DFT results

| crystal | space group | system | method | remark | result | measured |
|---|---|---|---|---|---|---|
| TiW | R3 | - | GGA-PBEsol | - | density of states within about 0.2 eV of the Fermi level 0.945 states/eV per atom | - |
| cubic intermetallic LiLu2Pt | Fm-3m | on the lattice of LiSc2Pt | GGA-PBEsol | - | density of states within about 0.2 eV of the Fermi level 0.610 states/eV per atom; mean Fermi velocity 3.185 10⁵ m/s | - |
| IrPd7Ge2Si6 | Pm | - | GGA-PBE | - | mean distance from the Pd site to its 10 nearest neighbours 2.705 Å | - |
| Cu2GaAlO4 | P-3m1 | - | revPBE | - | volume 11 Å³ per atom | - |
| trigonal Ti2W3CN4 | P3m1 | -1.5% biaxial strain in the (0001) plane, other dimensions held | PET-MAD-S 1.6 (machine-learned potential) | - | energy relative to the unstrained cell 9.332 meV/atom; mean in-plane stress, positive in tension -10.27 GPa | - |
| rhombohedral cadmium manganese oxide CdMnO2 | R-3m | -2.4% biaxial strain in the (0001) plane | GGA-PBEsol | doubtful | density of states within about 0.2 eV of the Fermi level 0.193 states/eV per atom; spin polarisation near the Fermi level 83.27 % | - |
| vanadium chromium chloride VCrCl6 | - | two-dimensional crystal, +0.5% uniaxial strain in its plane, at right angles to a shortest lattice vector | HSE | - | largest spin moment on one atom 2.954 μB | - |
| 1T-SnSe2 | - | +1.5% uniaxial strain along [1-100], other dimensions held | DFT-LDA | - | lowest optical phonon at the zone centre (negative if imaginary) 127.8 cm⁻¹ | - |
| Na2TaNbO6 | C2 | - | r²SCAN | - | lattice constant a 5.162 Å; lattice constant b 9.657 Å; lattice constant c 5.515 Å; density 5.136 g/cm³; mean distance to the nearest neighbour 2.037 Å; β of the conventional cell 102.0 ° | - |
| C40 CrSi2 | - | - | HSE | - | theoretical smallest direct gap 1.471 eV | smallest direct gap = 0.67 eV (optical absorption) |
| CaZnSeTe | R3m | - | PBE0@PBE | - | theoretical smallest direct gap 3.045 eV | - |
| orthorhombic intermetallic Co3Ag3Ga2 | Pmmm | - | RPBE | doubtful: it includes the strain energy of another functional's geometry | formation energy 0.2 eV per atom | - |
| Au3Cu | Pm-3m | - | r²SCAN | - | volume 16 Å³ per atom | volume = 15.76 Å³/atom (diffraction) |
| cubic strontium lead titanium oxide SrPbTi2O6 | Fm-3m | +1.5% uniaxial strain along [111], other dimensions held | GGA-PBE | - | energy relative to the unstrained cell 2.379 meV/atom; uniaxial stress, positive in tension 4.442 GPa | - |
| Ge2CO2 | I-4m2 | -2% biaxial strain in the (001) plane | PBE+D3(BJ) | - | lattice constant a 3.068 Å; lattice constant c 12.77 Å; density 5.229 g/cm³; mean distance to the nearest neighbour 1.834 Å; shortest distance from O to its first shell of neighbours 1.811 Å; longest distance from O to its first shell of neighbours 1.811 Å | - |
| gamma-Si3N4 | - | - | GGA-PBEsol | - | energy relative to the I-43d structure -7.28 meV/atom | - |
| vanadium oxide VO2 | - | two-dimensional crystal | PW91 | - | spin polarisation near the Fermi level 99.98 % | - |
| trigonal chromium molybdenum nitride CrMoN2 | P-3m1 | -3% biaxial strain in the (10-10) plane, other dimensions held | SevenNet-l3i5 (machine-learned potential) | - | energy relative to the unstrained cell 40.55 meV/atom; mean in-plane stress, positive in tension -24.26 GPa | - |
| orthorhombic SiC3 | Imm2 | - | GGA-PBEsol | - | volume 8 Å³ per atom | - |
| ferroelectric LiTaO3 | R3c | +2.25% biaxial strain in the (0001) plane | GGA-PBE | without LO-TO splitting | highest zone-center phonon frequency 883 cm⁻¹ | - |
| monoclinic vanadium tin selenide VSnSe4 | P2/m | +2.4% uniaxial strain along [001] | PBE+D3(BJ) | - | density of states within about 0.2 eV of the Fermi level 0.566 states/eV per atom; spin polarisation near the Fermi level 37.97 %; largest spin moment on one atom 0.837 μB; energy relative to the unstrained cell 3.648 meV/atom; uniaxial stress, positive in tension 2.103 GPa | - |
| HfNbTiN3 | Imm2 | - | GGA-PBE | - | density of states within about 0.2 eV of the Fermi level 0.356 states/eV per atom | - |
| zinc-blende Si0.5Ge0.5 | F-43m | - | PW91 | doubtful: it includes the strain energy of another functional's geometry | energy relative to the P3m1 structure 4.80 meV/atom | - |
| MgHgSe2 | P63mc | - | HSE06@PBE | - | theoretical smallest direct gap 1.008 eV | - |
| rhombohedral copper bismuth chloride CuBiCl4 | R-3m | - | GGA-PBE | - | volume 25 Å³ per atom | - |
| tetragonal ordered Hf0.5Zr0.5N | P4/mmm | on the lattice of HfZrC2 | LAK | - | density of states within about 0.2 eV of the Fermi level 0.344 states/eV per atom; mean Fermi velocity 9.221 10⁵ m/s | - |
| tetragonal lanthanum tantalum oxide LaTaO4 | P-4m2 | - | GGA-PBEsol | - | lowest optical phonon at the zone centre (negative if imaginary) -207.3 cm⁻¹ | - |
| hexagonal scandium gallium oxide ScGaO3 | P6_3cm | - | r²SCAN | - | shear modulus (Hill average) 92.20 GPa; Young's modulus (Hill average) 239.4 GPa; elastic constant C11 294.9 GPa; elastic constant C12 148.9 GPa; elastic constant C13 141.8 GPa; elastic constant C33 324.8 GPa | - |
| trigonal MgSiAs2 | P3m1 | - | PBEsol+D3 | - | density of states within about 0.2 eV of the Fermi level 0.253 states/eV per atom; mean Fermi velocity 3.002 10⁵ m/s | - |
| trigonal Pr2CN2O2 | P-3m1 | +1.5% uniaxial strain along [11-20] | r²SCAN | - | net magnetic moment 0.6 μB per atom | - |
| rhombohedral Ga6P5As | R3 | - | SevenNet-0 (machine-learned potential) | - | elastic constant C44 27.69 GPa | - |
| B1 LiCl | - | +4.5% biaxial strain in the (110) plane | GGA-PBEsol | - | lowest optical phonon at the zone centre (negative if imaginary) 105.4 cm⁻¹; mean electronic relative permittivity 2.993; long-wavelength refractive index (mean over directions) 1.730 | unstrained LiCl (NaCl type, Fm-3m): refractive index = 1.662 (at 589 nm, 291 K); unstrained LiCl (rocksalt, Fm-3m): electronic permittivity = 2.7 (long-wavelength electronic) |